First-principles data

- CaRhAl (space group P-62m): r2SCAN intrinsic resistivity at 300 K 27.9 μΩ·cm
- CsVSe2 (space group C2/c): PBEsol formation energy from the elements -0.94 eV atom⁻¹
- InAl2As2P (space group P3m1): PBEsol lowest ω_opt(Γ) (< 0 if imaginary) 49.43 cm-1
- RbLuO2 (space group P63/mmc): PBEsol lowest ω_opt(Γ) (< 0 if imaginary) 38.85 cm-1, mean electronic dielectric constant ε∞ 3.908, average κL at 300 K 9.032 W/(m K), κ_lat ⊥ c at 300 K 11.22 W/(m K), c-axis lattice thermal conductivity at 300 K 4.662 W/(m K), lattice thermal conductivity (κxx + κyy + κzz)/3 at 300 K with one isotope per element 9.126 W/(m K)
- MgZn2SSe2 (space group I-4m2): mBEEF electron effective mass 0.20 m0
- HfZr3C4 (space group Pm-3m): r2SCAN+rVV10 (remark: doubtful: it includes the strain energy of another functional's geometry) formation energy from the elements -1.10 eV atom⁻¹
- SrRh2Sn2 (space group I4/mmm): PBEsol resistivity–mean free path product in the basal plane 24.18 10⁻¹⁶ Ω m², bulk resistivity × MFP, c direction 16.76 10⁻¹⁶ Ω m², Poisson's ratio (Voigt–Reuss–Hill average) 0.306, longitudinal wave velocity of the polycrystalline aggregate 4.162 km s⁻¹, transverse acoustic velocity vT in polycrystalline form 2.199 km s⁻¹, θD^el 260.8 K
- Mn2AlB2 MAB phase, (001) biaxial strain, ε = +1%: r2SCAN mean atomic volume 9.1 Å^3/atom [observed: unstrained Mn2AlB2 (Cmmm): volume 9.35 Å³/atom (diffraction)]
- D022 VPt3, +1.5% strain applied along the [110] axis: r2SCAN near-Fermi-level density of states (DOS, window half-width ≈ 0.2 eV) 0.779 states/eV per atom, average vF 3.852 10⁵ m/s, near-EF spin polarization 45.16 %, maximum site-projected spin moment 1.363 Bohr magnetons, strain-induced change in total energy 3.598 meV/atom, tension-positive uniaxial stress 4.984 GPa [observed: unstrained VPt3 (phase not stated): ordered moment 1 μB (for V, 1.7 K, atomically ordered)]
- YCo2Ge2 (space group I4/mmm), (001) biaxial strain, ε = -3%: PBEsol near-Fermi-level density of states (DOS, window half-width ≈ 0.2 eV) 0.466 states/eV per atom, strain-induced change in total energy 20.74 meV/atom, mean in-plane stress (negative in compression) -7.825 GPa
- AgYScAl (space group F-43m), using the MgYScAl cell parameters: HISS calculated electronic band gap 0.00 eV
- Zn6S5Se (space group R3m): PBEsol mean atomic volume 19.7 Å^3/atom
- Ta2W2Re (space group I4mm): PET-OMAD-S (machine-learned potential) (remark: without LO-TO splitting) maximum zone-center phonon frequency (no LO-TO splitting) 204 cm-1
- Ta2NbRu6Pt3 (space group C2/m), pressure: 2 GPa: HSEsol near-Fermi-level density of states (DOS, window half-width ≈ 0.4 eV) 0.461 states/eV per atom
- Fr2WOCl5 (space group I4mm), pressure: 4 GPa: r2SCAN mean atomic volume 26.0 Å^3/atom
- Ti2GaN (space group R3m): MS2 (remark: doubtful: it includes the strain energy of another functional's geometry) formation energy from the elements -1.25 eV atom⁻¹